Q: What does PBE+D3(BJ) give for CdCl2 in R-3m, #166 (remark: doubtful)?
A: The phonon thermal conductivity along the c-axis at room temperature is 0.831 W/(m·K).

Q: What does DFT-PBEsol give for CdAs2O6 in P-31m (remark: doubtful)?
A: The phonon thermal conductivity along the c-axis at room temperature is 5.754 W/(m·K).

Task: estimate the DFT-PBEsol result for TiPbO3 in P4mm, #99 ((001) in-plane biaxial strain of +1%) (remark: doubtful).
Answer: phonon thermal conductivity along the c-axis at room temperature 2.571 W/(m·K)
Experimentally, unstrained TiPbO3 (P4mm) has a thermal conductivity of 2 W/(m K) (single crystal).

Q: What does DFT-PBEsol give for AlB2N2P in I-4m2 (-2.4% uniaxial strain along [100]) (remark: doubtful)?
A: The phonon thermal conductivity along the c-axis at room temperature is 69.18 W/(m·K).

Task: estimate the DFT-PBEsol result for ordered Ge0.5Si0.5C in R3m, #160 ((0001) in-plane biaxial strain of +2%) (remark: doubtful).
Answer: phonon thermal conductivity along the c-axis at room temperature 101.9 W/(m·K)

Task: estimate the DFT-PBEsol result for AlBAs2 in P3m1, #156 (remark: doubtful).
Answer: phonon thermal conductivity along the c-axis at room temperature 33.73 W/(m·K)

Task: estimate the DFT-PBEsol result for O3-NaScO2 in R-3m (+2% biaxial strain in the (0001) plane) (remark: doubtful).
Answer: phonon thermal conductivity along the c-axis at room temperature 4.546 W/(m·K)

Q: What does DFT-PBEsol give for delafossite AlCuO2 in R-3m, #166 ((0001) in-plane biaxial strain of -2%) (remark: doubtful)?
A: The phonon thermal conductivity along the c-axis at room temperature is 84.47 W/(m·K).
In experiments on unstrained AlCuO2 (delafossite, R-3m), the thermal conductivity is 3.5 W/(m K) (298 K).

Q: What does DFT-PBEsol give for ordered Ga0.5Al0.5As in P3m1, #156 (under 2 GPa pressure) (remark: doubtful)?
A: The phonon thermal conductivity along the c-axis at room temperature is 26.80 W/(m·K).
As measured, Ga0.5Al0.5As (alloy, F-43m) at ambient pressure has a thermal conductivity of 11 W/(m K) (alloy).

Task: estimate the PBE+D3(BJ) result for CdCl2-type CdBr2 in R-3m, #166 (+4.5% uniaxial deformation along [11-20]) (remark: doubtful).
Answer: phonon thermal conductivity along the c-axis at room temperature 0.555 W/(m·K)

Q: What does DFT-PBEsol give for InNaO2 in R-3m, #166 (remark: doubtful)?
A: The phonon thermal conductivity along the c-axis at room temperature is 4.673 W/(m·K).

Q: What does DFT-PBEsol give for HfSiC2 in P3m1, #156 (+2% uniaxial deformation along [1-100]) (remark: doubtful)?
A: The phonon thermal conductivity along the c-axis at room temperature is 27.10 W/(m·K).

Task: estimate the DFT-PBEsol result for cristobalite-type BPO4 in I-4, #82 (under 4.5 GPa pressure) (remark: doubtful).
Answer: phonon thermal conductivity along the c-axis at room temperature 55.78 W/(m·K)

Task: estimate the DFT-PBEsol result for AlBN2 in R3m, #160 (remark: doubtful).
Answer: phonon thermal conductivity along the c-axis at room temperature 39.48 W/(m·K)

Q: What does DFT-PBEsol give for Ge5Si in P3m1, #156 (remark: doubtful)?
A: The phonon thermal conductivity along the c-axis at room temperature is 29.79 W/(m·K).

Task: estimate the DFT-PBEsol result for delafossite GaCuO2 in R-3m, #166 ((0001) in-plane biaxial strain of -1.2%) (remark: doubtful).
Answer: phonon thermal conductivity along the c-axis at room temperature 46.83 W/(m·K) and directionally averaged lattice thermal conductivity at room temperature without isotope scattering 32.21 W/(m·K)

Q: What does DFT-PBEsol give for GaB2As2Sb in I-4m2, #119 (remark: doubtful)?
A: The phonon thermal conductivity along the c-axis at room temperature is 37.57 W/(m·K).

Q: What does DFT-PBEsol give for BeLiAs in P4/nmm, #129 (remark: doubtful)?
A: The phonon thermal conductivity along the c-axis at room temperature is 5.032 W/(m·K).

Q: What does DFT-PBEsol give for rock-salt PbSe in Fm-3m (+0.75% biaxial strain in the (001) plane) (remark: doubtful)?
A: The phonon thermal conductivity along the c-axis at room temperature is 1.663 W/(m·K).
Experimentally, unstrained PbSe (cubic, Fm-3m) has a thermal conductivity of 1.7 W/(m K) (single crystal, 300 K).

Q: What does DFT-PBEsol give for CaAl2Si2-type BaCd2As2 in P-3m1 (remark: doubtful)?
A: The phonon thermal conductivity along the c-axis at room temperature is 2.392 W/(m·K).
Experiment gives BaCd2As2 (P-3m1) a thermal conductivity of 2.83 W/(m K) (polycrystal, 295 K, laser flash).

Task: estimate the DFT-PBEsol result for wurtzite ZnTe in P63mc (-3.6% biaxial strain in the (0001) plane) (remark: doubtful).
Answer: phonon thermal conductivity along the c-axis at room temperature 16.05 W/(m·K)
Experimentally, unstrained ZnTe (F-43m) has a thermal conductivity of 18 W/(m K) (300 K).